compound; space group; system; functional; result; experiment
PdCo2PtGe2; Amm2; at 4.5 GPa; PBEsol; "density of states within about 0.4 eV of the Fermi level 0.748 states/eV per atom; largest spin moment on one atom 1.174 μB"; -
HgAg4; Immm, No. 71; -; HSE06; formation energy -0.01 eV per atom; -
YUO4; P4/mmm, No. 123; biaxially strained by +1.6% in the (001) plane; PBEsol; "largest spin moment on one atom 1.079 μB; energy relative to the unstrained cell 9.053 meV/atom; mean in-plane stress, positive in tension 7.440 GPa"; -
Fe2AlSi; P4/mmm, No. 123; -; HSE06; calculated band gap 0.00 eV; -
B2 PdCu; Pm-3m, No. 221; -; sX-LDA; volume 13.1 Å³ per atom; volume = 13.34 Å³/atom (diffraction)
CH4As2Te; P21/c; -; rVV10; "shear modulus (Hill average) 3.14 GPa; Young's modulus (Hill average) 8.36 GPa; Poisson's ratio (Hill average) 0.331"; -
Si7Ge2Sn5; R3m, No. 160; at a pressure of 2 GPa; HSE06; calculated band gap 0.48 eV; -
ordered Hg0.2Mg0.4Zn0.4Se0.2Te0.8; Cm, No. 8; biaxially strained by -1% in the (010) plane; r2SCAN; electron effective mass 0.12 electron masses; -
TiW2CrCo8; P3m1, No. 156; -; MACE-MPA-0 (machine-learned potential); "elastic constant C44 73.93 GPa; Poisson's ratio (Hill average) 0.311; longitudinal speed of sound in a polycrystal 5.367 km/s; transverse speed of sound in a polycrystal 2.812 km/s; elastic Debye temperature 408.5 K"; -
KNa2Bi; Pmmn, No. 59; -; PBEsol; "density 3.545 g/cm³; mean distance to the nearest neighbour 3.333 Å; lattice constant a 5.477 Å; lattice constant b 7.151 Å; lattice constant c 7.034 Å; mean distance from the K site to its 16 nearest neighbours 4.047 Å"; -
RhSn; C2/m; -; r2SCAN; "density 10.58 g/cm³; mean distance to the nearest neighbour 2.700 Å; lattice constant a 9.612 Å; lattice constant b 3.367 Å; lattice constant c 4.410 Å; β of the conventional cell 102.8 °"; -
Zr2PbP; P63/mmc, No. 194; -; N12; volume 21.0 Å³ per atom; -
C6H16CoN10O8; P-1, No. 2; -; r²SCAN+D3(BJ); largest spin moment on one atom 2.675 μB; -
ordered PtS0.5Se0.5Te; R3m, No. 160; -; r²SCAN+rVV10; formation energy -0.05 eV per atom; -
C10H9NO2; P21, No. 4; at a pressure of 2 GPa; BEEF-vdW; volume 9.2 Å³ per atom; C10H9NO2 (P21) at ambient pressure: volume = 9.85 Å³/atom (294 K, diffraction)
CrGa; P4/nmm, No. 129; -; MACE-MPA-0 (machine-learned potential); "elastic constant C44 65.21 GPa; Poisson's ratio (Hill average) 0.280; longitudinal speed of sound in a polycrystal 4.681 km/s; transverse speed of sound in a polycrystal 2.588 km/s; elastic Debye temperature 357.9 K"; -